1. rhombohedral GaInO3 (R3c, no. 161): DFT-PBEsol average volume per atom 11.0 Å³/atom [experiment: GaInO3 (P63/mmc): volume 11.42 Å³/atom (diffraction)]
2. zinc-blende MgSe (F-43m): DFT (LDA) theoretical band-gap energy 2.32 eV [experiment: band gap 4.05 eV (zinc blende, 300 K)]